DFT results

Ga7P2As3Sb2 (No. 160) was studied in LDA, where its calculated electronic band gap equals 0.00 eV.
Within HSE06, InGaS2Se (No. 8) is found to have a calculated electronic band gap of 1.34 eV.
CaMgZn (No. 107) was studied in HSE06 (remark: doubtful: it relaxed to a cell whose proportions differ from the given one's by over 8%), where its calculated electronic band gap equals 0.00 eV.
Within LMBJ, In2STe2 (Imm2) is found to have a calculated electronic band gap of 1.81 eV.
LaAsO4 (I41/a) (at 1.5 GPa) was studied in r²SCAN+D3(BJ)-ATM, where its calculated electronic band gap equals 5.05 eV.
V2MoO8 (No. 8) was studied in DSH, where its calculated electronic band gap equals 3.20 eV.
Within RS-DDH+SOC, Ag2InGaTe4 (I-4) is found to have a calculated electronic band gap of 0.68 eV. In the lab, AgGa0.5In0.5Te2 (alloy, I-42d) shows a band gap of 1.16 eV (film, 295 K, optical absorption edge).
Ga4NP2Sb (No. 156) (-1% [1-100] uniaxial strain) was studied in HISS, where its calculated electronic band gap equals 0.00 eV.